Computed values

When O4V2Zn (I41/amd) is measured, a = 5.953, c = 8.374 Å (1.8 K, neutron powder diffraction). PBEsol gives O4V2Zn (I4_1/amd, tetragonal) an a of 5.839 Å and a c-axis length of 8.379 Å.

r2SCAN gives a tin-on-silicon substitution in CFe2Si2Y2 (C2/m, monoclinic) (substitution level 1/8) an a of 10.61 Å, a unit cell dimension b of 3.945 Å, a c-axis length of 6.789 Å, an average distance from the dopant site to its 3 nearest neighbors of 2.481 Å and a relative change in volume per atom of 2.622 %.